Formula	Space group	Case	expt.	Functional	Remark	Volume [Å³ per atom]
Zr3Mo	P4/nmm	-	-	hybrid DFT (HSE06)	-	21.1
cubic perovskite SrFeO3	Pm-3m	+1.5% biaxial strain in the (110) plane	-	DFT-PBEsol	-	11.1
Ag3Ga	Pm-3m	+1.6% biaxial strain in the (111) plane	-	DFT (r2SCAN)	-	17.2
KTlH2F4	I422	-	-	hybrid DFT (HSE06)	-	15.2
Ga2BAlN3Sb	Pm	-	-	hybrid DFT (HSE06)	-	12.9
Ti2In	Cmcm	-	-	MS-PBEl	-	18.5
Mo2Al	Fmmm	-	-	EAM (force field)	doubtful: it relaxed to a cell whose proportions differ from the given one's by over 8%	16.4
Ga3AsP2	Cmc2_1	-	-	DFT (r2SCAN)	-	21.0
In3BSbPAs2	Cm	-	-	DFT-PBEsol	-	24.6
CoNi2Cu	P4/mmm	-	-	DFT-PBEsol	-	10.6
Sc2SbBi	P6_3/mmc	at 4 GPa	-	r2SCAN+SOC	-	25.1
AgRh2Si	P4/mmm	-	-	optPBE-vdW	-	14.6
AlB2-type MnB2	-	-	volume 7.92 Å³/atom (diffraction)	optB88-vdW	-	7.7
FePt2Ni	Cmmm	-	-	SevenNet-0 (machine-learned potential)	-	13.6
ordered YTe0.5S0.5	P6_3/mmc	-	-	BEEF-vdW	-	25.1
ordered Ge0.5Si2.5C	Amm2	at 1.5 GPa	-	TPSS	-	15.1
CuAlSn2O6	R3	at 4 GPa	-	rigid-ion Morse (force field)	-	10.1
BaSnF6	R-3	-	-	DFT-PBEsol	-	14.6
Na2TlNbO4	I-42m	-	-	AM05	-	17.0
IrOI2	Immm	-	-	vdW-DF3-opt2	-	24.5
AgGa3	P4/mmm	-	-	DFT (r2SCAN)	-	17.7
NaAu3SnTe4	P-43m	-	-	DFT (r2SCAN)	-	32.5
Mo3Cr5	P4/mmm	-	-	hybrid DFT (HSE06)	-	12.8
Si	P2_1/m	-	Si (Fd-3m): volume 20.02 Å³/atom (diffraction)	modified Tersoff (force field)	-	20.7